[PBE] rhombohedral ordered NaTa0.5Nb0.5O3 in R3 (remark: doubtful: it includes the strain energy of another functional's geometry): formation energy = -2.60 eV/atom
[r2SCAN+rVV10] Cs4SnPBr3 in P-6m2 (remark: doubtful): DOS within ~0.2 eV of E_F = 0.187 states/eV per atom
[PBE] cubic Cd2RuLi in Fm-3m, using the LiRuIn2 cell parameters: ν_H = 0.333, longitudinal sound velocity v_l (polycrystalline) = 3.920 km s⁻¹, transverse elastic wave velocity in the polycrystal = 1.962 km s⁻¹, Debye characteristic temperature from elastic data = 253.2 K
[SCAN] orthorhombic Ta3HfSi4 in Pmmn (remark: doubtful: it includes the strain energy of another functional's geometry): formation energy = -0.27 eV/atom
[revPBE] tetragonal ordered Hf0.5Zr0.5O2 in P-4m2: formation energy = -3.33 eV/atom
[HSE06] GaAlN2 in Pmc21, -3% uniaxial strain along [010]: calculated minimum vertical band gap = 4.379 eV
[SevenNet-l3i5 (machine-learned potential)] Mn3NiN in P-4m2, -2.4% biaxial strain in the (001) plane (remark: doubtful): E_strained − E_unstrained = 5.627 meV/atom, direction-averaged in-plane stress σ_ip (positive for tension) = -4.015 GPa
[PET-MAD-S 1.6 (machine-learned potential)] monoclinic ordered In0.125Ga0.125Al0.75N in Pm, under uniaxial strain of -2.4% in the [010] direction: V/N = 11.0 Å3/atom
[PET-OMat-S (machine-learned potential)] CuPt-ordered In0.5Ga0.5Sb, -1.2% (0001) biaxial strain: softest optical mode frequency at q = 0 (negative if unstable) = 31.16 1/cm
[PET-MAD-S 1.6 (machine-learned potential)] InGaAsSb in R3m: G_Hill = 27.92 GPa, E_Hill = 70.94 GPa, C11 = 94.06 GPa, C12 = 33.68 GPa, C13 = 26.39 GPa, C33 = 102.4 GPa
[SevenNet-0 (machine-learned potential)] trigonal In6P5As in P3m1: incompressibility = 55 GPa
[PET-MAD-S 1.6 (machine-learned potential)] galena (lead monosulfide): V/N = 26.8 Å3/atom [experimental value: volume = 25.86 Å³/atom (120 K, diffraction)]
[SevenNet-0 (machine-learned potential)] monoclinic Sn3S2Se in C2/m, C2/m-type ordering: ΔE relative to the Immm configuration = -5.068 meV/atom
[r2SCAN+rVV10] nickeline (nickel monoarsenide): V/N = 14.0 Å3/atom [experimental value: volume = 14.07 Å³/atom (diffraction)]
[PET-OMAD-S (machine-learned potential)] B2 AgLi: G_Hill = 14.49 GPa, E_Hill = 39.49 GPa, C11 = 51.87 GPa, C12 = 46.01 GPa, C44 = 35.48 GPa, ν_H = 0.363
[LDA] 2H-Si0.5Ge0.5, +1% (0001) biaxial strain (remark: without LO-TO splitting): highest-frequency Γ mode without LO–TO splitting = 405 1/cm [experimental value: Si0.5Ge0.5 (diamond-type random alloy, Fd-3m): highest zone-centre phonon = 490 cm⁻¹ (film, 300 K, Raman scattering)]